Calculated properties

Na2Se [P-3m1]; HSE03; volume 32 Å³ per atom; vs measured: Na2Se (Fm-3m): volume = 26.31 Å³/atom (diffraction)
ZrIrNiSi2 [I-4m2]; GGA-PBEsol; density of states within about 0.2 eV of the Fermi level 0.536 states/eV per atom; shear modulus (Hill average) 95.78 GPa; Young's modulus (Hill average) 248.7 GPa; elastic constant C11 299.2 GPa; elastic constant C12 137.6 GPa; elastic constant C13 157.3 GPa
MgCuAs [P63mc]; PET-MAD-S 1.6 (machine-learned potential) (remark: without LO-TO splitting); highest zone-center phonon 320 cm⁻¹
Pt3Se2S6 [P1]; GGA-PBEsol; bulk modulus 80 GPa
cubic Laves phase Cr2Ti, +0.5% uniaxial strain along [111]; HSE; density of states within about 0.2 eV of the Fermi level 0.330 states/eV per atom; energy relative to the unstrained cell 0.253 meV/atom; uniaxial stress, positive in tension 1.280 GPa
In2YNaBr6 [R3], +3.6% shear strain between [0001] and [11-20]; PET-MAD-S 1.6 (machine-learned potential); energy relative to the unstrained cell 1.073 meV/atom; shear stress 0.264 GPa
Sr4OSe3 [R-3m]; LDA; computed smallest direct gap 2.294 eV
InAsS4 [I-4]; HLE17; electron effective mass 1.30 electron masses
InAgAu2Sb [P3m1]; GGA-PBEsol (remark: without LO-TO splitting); highest zone-center phonon 130 cm⁻¹
tetragonal HfSrO3, +1% biaxial strain in the (001) plane; GGA-PBEsol; lowest optical phonon at the zone centre (negative if imaginary) -93.23 cm⁻¹; mean electronic relative permittivity 4.476; long-wavelength refractive index (mean over directions) 2.116; birefringence (extraordinary less ordinary index) 0.034
B4P2AsSb [P-4m2]; HISS; lowest optical phonon at the zone centre (negative if imaginary) 139.2 cm⁻¹
Cd2Hg2STe3 [R3m]; Stillinger-Weber (force field); bulk modulus 47 GPa